Computed values

compound & space group & case & theory & remark & result & experimental value \\
\hline
orthorhombic BaO2Sn & Pmmn & - & DFT-PBEsol & without LO-TO splitting & ω_max(Γ) 650 1/cm & - \\
tetragonal copper aluminium ditelluride & I-42d & at a pressure of 1.5 GPa & PET-OMAD-S (machine-learned potential) & - & mean phonon thermal conductivity κ_ph at a temperature of 300 K 10.00 W/m·K; κ_L (⊥ c, 300 K) 10.22 W/m·K; c-axis lattice thermal conductivity at 300 K 9.566 W/m·K; κ_l,avg (300 K, no isotope scattering) 10.20 W/m·K & CuAlTe2 (chalcopyrite, I-42d) at ambient pressure: thermal conductivity 0.0325 W/(cm K), thermal conductivity 0.032 W/(cm K), or 3.2 W/(m K) \\
trigonal Br6CsLiTe & P312 & - & PBEsol+D3 & - & cell volume per atom 36 Å³/atom & - \\
NiAgIn4 & P4/mmm & - & DFT-r2SCAN & without LO-TO splitting & ω_max(Γ) 187 1/cm & - \\
rhombohedral rubidium hexachlorozirconate & R-3 & - & DFT-r2SCAN & - & calculated lowest direct bandgap 4.017 eV & - \\
Au3PtGa4 & P4/mmm & - & DFT (LDA) & doubtful: it includes the strain energy of another functional's geometry & E_f -0.2 eV atom⁻¹ & - \\
Mn3HgTe4 & P1 & +3% uniaxial strain along [010], other dimensions held & DFT-r2SCAN & - & total magnetic moment per atom 0.0 Bohr magnetons per atom & - \\
tetragonal ScSnTe & P4/nmm & (001) biaxial strain, ε = -1% & TM & - & calculated band gap 0.0 eV & - \\
SrIn4AgPd2 & Immm & - & DFT-PBEsol & - & compression modulus 73 GPa & - \\
Cs2AgAuTe2 & P-6m2 & - & DFT-r2SCAN & - & a 4.797 angstrom; c-axis lattice parameter 11.24 angstrom; ρ 6.121 g/cm^3; average distance from each atom to its closest neighbor 3.161 angstrom; min. Te–1NN distance 2.770 angstrom; first-shell Te bond distance (max.) 2.770 angstrom & - \\
orthorhombic ordered Cd0.25Hg0.5Zn0.25Te0.25S0.75 & Amm2 & - & MACE-MPA-0 (machine-learned potential) & - & cell volume per atom 27 Å³/atom & - \\
Sc2Se2O6ClF & Pm & - & HSE06+BSE & - & exciton binding energy (lowest direct state) 1.419 eV; lowest bright exciton energy 4.292 eV; 589 nm refractive index with excitonic contributions included 1.985 & - \\
MgSi & Cmcm & - & DFT-HSE06 & - & electronic density of states near the Fermi level (within about 0.2 eV) 0.311 states/eV per atom; average v_F 7.993 10⁵ m/s & - \\
Ba2CuAuO4 & P4/mmm & - & DFT-HSE06 & - & total magnetic moment per atom 0.0 Bohr magnetons per atom & - \\
monoclinic CaO6Pb2Te & C2/m & - & DFT (LDA) & - & calculated band gap 2.4 eV & - \\
tetragonal Mg5O6Zn & P4/mmm & (001) biaxial strain, ε = +1% & PET-MAD-S 1.6 (machine-learned potential) & - & strain energy 1.893 meV per atom; mean biaxial stress (tension positive) 3.156 GPa & - \\
tetragonal Cl2MnO2Sr2 & I4/mmm & -0.8% uniaxial strain parallel to [001] & DFT (LDA) & - & total magnetic moment per atom 0.6 Bohr magnetons per atom & - \\
LaCd & Cmcm & - & DFT-r2SCAN & - & cell volume per atom 30 Å³/atom & LaCd (Pm-3m): volume 29.66 Å³/atom (diffraction) \\
3R-molybdenum(IV) selenide & - & +1.5% uniaxial strain parallel to [1-100] & rVV10 & - & strain energy 2.110 meV per atom; axial stress under uniaxial loading (tensile positive) 2.103 GPa & - \\
Heusler AlCo2Ti & Fm-3m & - & MACE-MPA-0 (machine-learned potential) & - & cell volume per atom 12 Å³/atom & - \\
Ba7SrSi16 & Pm & - & DFT-PBEsol & - & m_h* (harmonic average over directions) 0.418 m0; VRH shear modulus G 22.20 GPa; Young's modulus (Voigt–Reuss–Hill average) 55.17 GPa; maximum phonon frequency at Γ (simulation cell) 488.7 1/cm; mixing enthalpy with respect to Pnma BaSi2 and Pnma SrSi2 -1.951 meV per atom; ν_H 0.243 & - \\
orthorhombic stannous sulfide & Cmc2_1 & - & PBEsol on HSE06 bands+SOC & - & 300 K electron mobility averaged over x, y and z 141.7 cm2/V·s; electron mobility at 300 K averaged over directions in the strained plane 177.3 cm2/V·s; 300 K electron mobility, perpendicular to the plane of strain 70.41 cm2/V·s; direction-averaged hole drift mobility at 300 K 145.4 cm2/V·s; 300 K average hole mobility in the plane of the applied strain 101.0 cm2/V·s; hole mobility μ_⊥ at 300 K (perpendicular to the strain plane) 234.4 cm2/V·s & SnS (Pnma): hole mobility 90 cm²/(V s) (295 K); SnS (orthorhombic, Pnma): electron mobility 13 cm²/(V s) \\
cubic HfRuTe & F-43m & - & TASK & - & conduction-band effective mass 0.17 m0 & - \\
orthorhombic ordered HgCl1.5I0.5 & Pmm2 & - & GW (G0W0@r2SCAN) & - & calculated band gap 2.5 eV & - \\
tetragonal BaMo2O4 & I4_1/amd & in the CaMo2O4 lattice & LDA+U & - & highest spin magnetic moment among all atomic sites 2.318 μ_B & - \\
D022 niobium trialuminide & - & -1% uniaxial strain parallel to [100] & PET-OMat-S (machine-learned potential) & - & strain energy 0.859 meV per atom; axial stress under uniaxial loading (tensile positive) -1.708 GPa & - \\
MoSi2-type PdTi2 & I4/mmm & -1.5% uniaxial strain parallel to [100] & DFT-r2SCAN & - & calculated band gap 0.0 eV & - \\
rhombohedral ordered In0.125Ga0.625Al0.25Sb & R3m & - & DFT-PBEsol & - & VRH shear modulus G 28.17 GPa; Young's modulus (Voigt–Reuss–Hill average) 71.24 GPa; elastic stiffness constant C11 91.80 GPa; elastic stiffness constant C12 31.86 GPa; elastic stiffness constant C13 26.75 GPa; elastic stiffness constant C33 99.51 GPa & - \\
monoclinic RbSe4TeTl & Cm & - & DFT (LDA) & - & cell volume per atom 29 Å³/atom & - \\
cubic Cl6Cs2S & Fm-3m & - & PET-OMAD-S (machine-learned potential) & - & cell volume per atom 29 Å³/atom & - \\
cubic LiPtScSn & F-43m & - & DFT-HSE06 & - & calculated band gap 1.1 eV & - \\
rhombohedral ordered GeSe0.5Te0.5 & R3m & (0001) biaxial strain, ε = +2% & rev-vdW-DF2 & - & strain energy 5.206 meV per atom; mean biaxial stress (tension positive) 1.542 GPa & - \\